Computed values

Ge2SSe [P2_1/m, monoclinic], under uniaxial strain of -1.6% in the [100] direction by GW (G0W0 from PBE) → computed bandgap energy 1.11 eV [experiment: unstrained Ge2SSe (alloy, Pnma): band gap = 1.28 eV (optical absorption)]
tetragonal Br6K2Sn [P4/mnc, tetragonal] by revPBE → computed min. direct gap 1.625 eV
Sr2HfTiO6 [Amm2] by vdW-DF-cx (remark: doubtful) → hole eff. mass (directional harmonic avg.) 1.299 m₀
rhombohedral BaO3Ti [R3m, rhombohedral], +2.4% (0001) biaxial strain, out-of-plane dimension fixed by DFT (LDA) → hole eff. mass (directional harmonic avg.) 1.305 m₀, strain-induced change in total energy 15.00 meV atom⁻¹, mean in-plane stress (negative in compression) 7.954 GPa
Br3I3Ru2 [Amm2, orthorhombic], (100)-plane biaxial strain: -1.2% by PBE+D3(BJ) → average DOS within approximately ±0.2 eV of the Fermi level 0.768 states/eV per atom, strain-induced change in total energy 0.962 meV atom⁻¹, mean in-plane stress (negative in compression) -0.440 GPa
MoO6W [P4/mmm, tetragonal], P4/mmm-type order, 67% pairs of dissimilar atoms by DFT-PBE → volume per atom 14.0 A^3/atom
AuFe3 [Pm-3m, cubic] by MACE-MPA-0 (machine-learned potential) → wavenumber of the lowest-lying optical phonon at the Brillouin zone centre (negative if imaginary) 109.7 cm⁻¹
CoMn [P-6m2, hexagonal] by MACE-MPA-0 (machine-learned potential) → volume per atom 10.5 A^3/atom
ScGe2NbO8 [I-4], +2% uniaxial strain along [001], other dimensions held by DFT-PBEsol → strain-induced change in total energy 3.098 meV atom⁻¹, σ (uniaxial, tension positive) 5.375 GPa
C36 Laves phase Co2Nb, under uniaxial strain of +2.4% in the [1-100] direction by DFT-r2SCAN → volume per atom 12.5 A^3/atom [experiment: unstrained Co2Nb (Fd-3m): volume = 12.95 Å³/atom (diffraction)]
AlIn2P2Sb [Imm2, orthorhombic] by PET-OMat-S (machine-learned potential) → ΔE_f -0.22 eV per atom
AlGa3In4N8 [P3m1, trigonal] by MACE-MPA-0 (machine-learned potential) → incompressibility 126 GPa
IrMoO5 [Amm2, orthorhombic], (001)-plane biaxial strain: +1.2% by MACE-MPA-0 (machine-learned potential) → volume per atom 13.9 A^3/atom
Mo2NbP4Ta [Pmm2, orthorhombic] by DFT-PBE → volume per atom 15.2 A^3/atom
fcc Al by DFT-r2SCAN → incompressibility 94 GPa [experiment: bulk modulus = 70 GPa (typical value)]
SrCuO2 [Cmcm], -0.5% biaxial strain in the (001) plane by PBE+D3(BJ) → average DOS within approximately ±0.2 eV of the Fermi level 0.177 states/eV per atom
Na2CuSi2O6 [P21/c], on the lattice of Na2CuC2O6 by PBE+U+D3(BJ) → total magnetic moment per atom 0.09 μ_B/atom
Co3NiFe4 [Im-3m], -4.5% uniaxial strain along [001] by DFT-PBE → total magnetic moment per atom 2.10 μ_B/atom
CaS3 [Pmm2, orthorhombic] by SevenNet-0 (machine-learned potential) → volume per atom 21.4 A^3/atom
HfSnS2Se2 [P3m1] by PBE+D3(BJ) → lattice parameter along the a axis 3.702 angstrom, lattice constant c 12.00 angstrom, theoretical density 6.052 g/cm3, mean nearest-neighbour (NN) spacing 2.609 angstrom
SrCaZr2O6 [Fm-3m] by AM05 → computed bandgap energy 3.21 eV
scheelite GeHfO4, strained +6.75% in shear between [100] and [001] by optB88-vdW → computed min. direct gap 4.376 eV
B27 BFe by DFT-PBE → average DOS within approximately ±0.2 eV of the Fermi level 0.796 states/eV per atom, spin polarization P close to the Fermi level -73.00 %, highest spin moment of any atom 1.220 μB [experiment: ordered moment = 1.1 μB (for Fe, 4 K, magnetisation)]
H4AsF [P63mc] by DFT-PBE (remark: doubtful) → volume per atom 27.6 A^3/atom
CuZr2 [I4/mmm, tetragonal] by DFT (LDA) (remark: without LO-TO splitting) → highest optical phonon frequency at Γ 220 cm⁻¹
TlPb3 [Fm-3m] by PET-OMat-S (machine-learned potential) → volume per atom 31.7 A^3/atom
3R-CuO2Rh, under uniaxial strain of -0.8% in the [1-100] direction by PET-OMAD-S (machine-learned potential) → volume per atom 11.5 A^3/atom [experiment: unstrained CuO2Rh (R-3m): volume = 11.71 Å³/atom (diffraction)]
Ge3Si7 [Imm2, orthorhombic], (001)-plane biaxial strain: +1.5% by rVV10 → hole eff. mass (directional harmonic avg.) 0.166 m₀
GeHfSiTi [Pmma, orthorhombic] by WC → ΔE_f -0.50 eV per atom
CuIrMn2 [Pmmm, orthorhombic], under uniaxial strain of +1.2% in the [100] direction by DFT-PBE → average DOS within approximately ±0.4 eV of the Fermi level 0.684 states/eV per atom, highest spin moment of any atom 3.033 μB, strain-induced change in total energy 1.201 meV atom⁻¹, σ (uniaxial, tension positive) 2.607 GPa
GeMoSi3W [Amm2, orthorhombic] by PET-OMat-S (machine-learned potential) → wavenumber of the lowest-lying optical phonon at the Brillouin zone centre (negative if imaginary) 152.1 cm⁻¹
AlGaN4Y2 [P2/m, monoclinic] by DFT-PBEsol → ΔE_f -1.17 eV per atom